DFT results

Task: estimate the GGA-PBE result for PtFe (P4/mmm) (on the lattice of NiFe).
Answer: net magnetization 1.5 μB/atom
As measured, unstrained Fe0.5Pt0.5 (alloy, Fm-3m) has a saturation moment per atom of 1.48 μB (4.2 K, magnetization).